First-principles data

compound  symmetry  theory  volume [Å³ per atom]  observed
tetragonal ScNbN₂  No. 141  r²SCAN  10.9  -
orthorhombic Zr₅AlGe₂N  No. 63  r²SCAN  17.8  -
CsCuSeS3  P213  r2SCAN+rVV10  29.5  -
monoclinic NaAuGa₂S₄  No. 8  r2SCANh  23.1  -
tetragonal YPaO₄  No. 141  r²SCAN  12.9  -
ZnGaAsS  Pmm2  r2SCAN+rVV10  20.9  -
wurtzite InSb  No. 186  r2SCAN+rVV10  34.8  InSb (F-43m): volume 34.12 Å³/atom (diffraction)
InAlSe3  Cm  r2SCAN+rVV10  26.8  -
tetragonal Rb₂MgBr₄  No. 139  r2SCAN+rVV10  33.4  -
NbSe2I2  C2/m  r2SCAN+D4  30.9  -
cubic RhGe₂  No. 225  r²SCAN  17.0  -
KBa2Nb4O12  I4/mmm  r²SCAN  13.7  -